hybrid DFT (HSE06) gives SnGaNaO$_{4}$ (No. 62) a theoretical energy band gap of 3.4 eV.
phonons alone in PBEsol, with the spins held in order, at 300 K gives Be$_{2}$Fe (No. 227) a phonon-limited electrical resistivity at 300 K of 6.95 μΩ cm and an electronic mean free path ℓ (300 K, phonon scattering only) of 26.1 nm.
hybrid DFT (HSE06) predicts that MgBeSe2 (I-42d) has a theoretical direct band gap of 3.65 eV and a theoretical band-gap energy (incl. SOC) of 3.52 eV.
DFT (r2SCAN) gives ScSbO$_{4}$ (No. 14) an a-axis lattice thermal conductivity at 300 K (r2SCAN, phonon BTE) of 23.02 W/m·K, a lattice thermal conductivity along the b axis at 300 K (BTE, r2SCAN) of 19.92 W/m·K, a κ$_{L}$ along c at 300 K (r2SCAN-BTE) of 23.09 W/m·K, a phonon mean free path at which the normalized cumulative κ$_{L}$ reaches 0.5 (BTE with r2SCAN, T = 300 K) of 68.0 nm, an isotope-pure κ$_{ph}$ at T = 300 K, averaged over directions (BTE, r2SCAN) of 21.33 W/m·K and a four-phonon contribution to the total scattering rate of heat-carrying phonons at 300 K (BTE, r2SCAN) of 3.0 %.
DFT (r2SCAN) predicts that the (201) surface of CaLiO (No. 131) has a surface energy σ of 0.3 J/m^2.
DFT (r2SCAN) predicts that Sc2Tc3Ni (P63/mmc) has a magnetic moment of 0.1 Bohr magnetons per atom.
HSE06 with spin-orbit coupling where it matters, at 300 K gives FeTl$_{3}$S$_{4}$ (No. 5) (carriers: holes) (remark: without spin-orbit coupling) a hole density-of-states effective mass (HSE06) of 1.91 m0.
r²SCAN+rVV10 gives the (0001) surface of Na2LuO2 (P-3m1) a surface energy σ of 0.5 J/m^2.
Boltzmann equation in PET-MAD, on a structure that the potential relaxed and DFT didn't gives ZnAg$_{4}$P$_{12}$ (No. 4) (temperature: 300) a MLIP-BTE fraction of phonon thermal conductivity arising from intermode tunneling at 300 K of 38.00 %, a fractional four-phonon scattering rate Γ$_{4}$/Γ$_{tot}$ of heat-carrying phonons at 300 K from the Boltzmann transport equation (BTE) using an ML interatomic potential of 16.0 %, a thermal-conductivity-weighted median phonon mean free path at 300 K from the BTE with a machine-learning interatomic potential of 2.5 nm, a lattice contribution to the a-axis thermal conductivity at 300 K (MLFF + BTE) of 0.37 W/m·K, a κ$_{ph}$,b (300 K, MLIP + BTE) of 0.60 W/m·K and a lattice thermal conductivity κ$_{L}$ in the c direction at 300 K from the phonon BTE with a machine learning interatomic potential of 0.67 W/m·K.
DFT (r2SCAN) gives Ba4PbBi2SnO12 (R3) a volume of 16 Å³ per atom.
phonons alone in r²SCAN, at 300 K predicts that ZrSiS (No. 129) has an electronic mean free path ℓ at T = 300 K calculated with r²SCAN of 24.3 nm.
r²SCAN+U gives Fe$_{3}$YCa$_{2}$O$_{9}$ (No. 14) a magnetic moment of 0.0 Bohr magnetons per atom.
r²SCAN+U predicts that V$_{2}$CaO$_{6}$ (No. 15) has a bulk modulus B of 38 GPa. When V2CaO6 (C2/m) is measured, the bulk modulus is 49.1 GPa (powder, high-pressure synchrotron X-ray diffraction).
r²SCAN, quasi-harmonic to first order gives Zr$_{3}$Lu$_{4}$O$_{12}$ (No. 2) an α$_{V}$/3 at 300 K (r2SCAN) of 6.1 10⁻⁶/K, a r²SCAN mean coefficient of linear thermal expansion (CLTE) between 300 and 1000 K of 7.3 10⁻⁶/K, an average Grüneisen parameter at 300 K (r2SCAN) of 1.23 and a r2SCAN thermal pressure coefficient at 300 K of 3.14 MPa/K.
hybrid DFT (HSE06) predicts that anatase-type SnO$_{2}$ has a volume of 14 Å³ per atom. Experiment gives SnO2 (P42/mnm) a volume of 11.92 Å³/atom (diffraction).
Meep, on r²SCAN with the gap of HSE06 gives YSb$_{2}$O$_{4}$Cl (No. 90) (gap: HSE06, wavelength: 193, period: 100, width: 30, height: 150) a polarization extinction ratio (PER) of the wire grid at 193 nm of 35.3 dB and a pass-axis transmittance of the wire grid at 193 nm of 23 %.